Within PBEsol, Al4Pd3Mn [P4/mmm] is found to have an energy of formation of -0.72 eV per atom.
Within HSE06, LaPd8In2 [P-1] (remark: doubtful: it includes the strain energy of another functional's geometry) is found to have an energy of formation of -0.72 eV per atom.
CuBa2Si3 [Fmmm] was studied in SevenNet-0 (machine-learned potential), where its energy of formation equals -0.47 eV per atom.
Cu4Ac4O4SeS3 [I4mm] was studied in HSE06, where its energy of formation equals -2.20 eV per atom.
GaPtCoSc [F-43m] was studied in PBEsol, where its energy of formation equals -0.72 eV per atom.
A sheet of Te2As2Se [R-3m] (1L) was studied in rVV10, where its energy of formation equals 0.03 eV per atom.
Ga4CuIr2Sr [R-3m] was studied in r2SCAN+SOC (remark: doubtful: it includes the strain energy of another functional's geometry), where its energy of formation equals -0.42 eV per atom.
Within PBEsol, Bi2Pd4Sr3Sb2 [P-3m1] is found to have an energy of formation of -0.70 eV per atom.
Al3Pt2La2Mg [Cm] was studied in r²SCAN, where its energy of formation equals -0.93 eV per atom.
Within AM05, AlAuTi [I4mm] (remark: doubtful: it includes the strain energy of another functional's geometry) is found to have an energy of formation of -0.46 eV per atom.
Within mBEEF, LaNa3Cl6 [R-3] (remark: doubtful: it includes the strain energy of another functional's geometry) is found to have an energy of formation of -2.33 eV per atom.
Within PBEsol, Mo6Ta [I4/mmm] is found to have an energy of formation of -0.08 eV per atom.
CuBaO2 [P3_121] was studied in OFR2 (remark: doubtful: it includes the strain energy of another functional's geometry), where its energy of formation equals -1.69 eV per atom.
Zn2Li2Rb2TeS3 [C2] was studied in r²SCAN, where its energy of formation equals -1.24 eV per atom.
Within r²SCAN, ZnAgCuSiS4 [Pc] is found to have an energy of formation of -0.64 eV per atom.
Co3Ni4 [I4/mmm] was studied in r2SCAN+rVV10 (remark: doubtful: it includes the strain energy of another functional's geometry), where its energy of formation equals -0.01 eV per atom.
TiHf2Te6 [P-31m] was studied in PET-OMat-S (machine-learned potential) (remark: doubtful: it includes the strain energy of another functional's geometry), where its energy of formation equals -0.77 eV per atom.
Experimentally, Cu2GeS3 (Cc) has a formation enthalpy of -213.7 kJ/mol (298 K, EMF with Cu4RbCl3I2 solid electrolyte). Cu2GeS3 [Fdd2] was studied in HSE06 (remark: doubtful: it includes the strain energy of another functional's geometry), where its energy of formation equals -0.42 eV per atom.
Bi4Sc4Te3Se [I4mm] was studied in PET-MAD-S 1.6 (machine-learned potential), where its energy of formation equals -0.90 eV per atom.
La8As5P [I-4] was studied in TM (remark: doubtful: it includes the strain energy of another functional's geometry), where its energy of formation equals -1.41 eV per atom.
Within HSE06, Al2Zn3Cu4 [P-3m1] (remark: doubtful: it includes the strain energy of another functional's geometry) is found to have an energy of formation of -0.14 eV per atom.
As measured, WO3 (P21/c) has a formation enthalpy of -201.45 kcal/mol (298 K, yellow form). Within LDA, monoclinic WO3 [P21/c] (remark: doubtful: it includes the strain energy of another functional's geometry) is found to have an energy of formation of -2.51 eV per atom.
CdPbSn2S4 [P4/mmm] was studied in PET-MAD-S 1.6 (machine-learned potential), where its energy of formation equals -0.54 eV per atom.
ScIn3C2S2 [R-3m] was studied in PET-OMat-S (machine-learned potential), where its energy of formation equals 0.00 eV per atom.